First-principles data

Within r²SCAN+rVV10, NbOF3 (niobium oxytrifluoride) in Cmcm (remark: without LO-TO splitting) is found to have a highest-frequency Γ mode without LO–TO splitting of 949 1/cm.
Within r²SCAN+rVV10, BiSI (bismuth sulfoiodide) in P3m1 (remark: without LO-TO splitting) is found to have a highest-frequency Γ mode without LO–TO splitting of 240 1/cm. In the lab, BiSI (orthorhombic paraelectric, Pnma) shows a highest zone-centre phonon of 285 cm⁻¹ (film, Raman).
Within r2SCAN, Na5Ge(PO4)3 in R32 (remark: without LO-TO splitting) is found to have a highest-frequency Γ mode without LO–TO splitting of 1178 1/cm.
CdAl2SiAs4 in I-42m was studied in r²SCAN+rVV10 (remark: without LO-TO splitting), where its highest-frequency Γ mode without LO–TO splitting equals 404 1/cm.
Within r2SCAN, PbTiF6 in F-43m (remark: without LO-TO splitting) is found to have a highest-frequency Γ mode without LO–TO splitting of 621 1/cm.
Within r²SCAN+rVV10, Pb2Ti3O8 in C2/m (remark: without LO-TO splitting) is found to have a highest-frequency Γ mode without LO–TO splitting of 684 1/cm.
Within r²SCAN+rVV10, NbSi2P4H in P63/mmc (remark: without LO-TO splitting) is found to have a highest-frequency Γ mode without LO–TO splitting of 1095 1/cm.
TlCaCl3 (thallium calcium chloride) in Pnma was studied in r²SCAN+rVV10 (remark: without LO-TO splitting), where its highest-frequency Γ mode without LO–TO splitting equals 266 1/cm.
Within r²SCAN+rVV10, PbYCuS3 in Cmcm (remark: without LO-TO splitting) is found to have a highest-frequency Γ mode without LO–TO splitting of 305 1/cm.
Within r²SCAN+rVV10, Li2Ca3Ge2Te6 in R-3m (remark: without LO-TO splitting) is found to have a highest-frequency Γ mode without LO–TO splitting of 344 1/cm.
KBiP2Se6 in P21 was studied in r²SCAN+rVV10 (remark: without LO-TO splitting), where its highest-frequency Γ mode without LO–TO splitting equals 513 1/cm.
Within r2SCAN, KCuThTe3 in Cmcm (remark: without LO-TO splitting) is found to have a highest-frequency Γ mode without LO–TO splitting of 159 1/cm.
Sm2Bi2Si3O12 in I213 was studied in r2SCAN (remark: without LO-TO splitting), where its highest-frequency Γ mode without LO–TO splitting equals 986 1/cm.
Within r2SCAN, SbF3 (antimony trifluoride) in Aea2 (remark: without LO-TO splitting) is found to have a highest-frequency Γ mode without LO–TO splitting of 586 1/cm.
wurtzite MgS in P63mc was studied in r²SCAN+rVV10 (remark: without LO-TO splitting), where its highest-frequency Γ mode without LO–TO splitting equals 344 1/cm. Experiment gives MgS (Fm-3m) a highest zone-centre phonon of 240 cm⁻¹ (infrared spectroscopy).
NaTcSiO6 in F-43m was studied in r2SCAN (remark: without LO-TO splitting), where its highest-frequency Γ mode without LO–TO splitting equals 978 1/cm.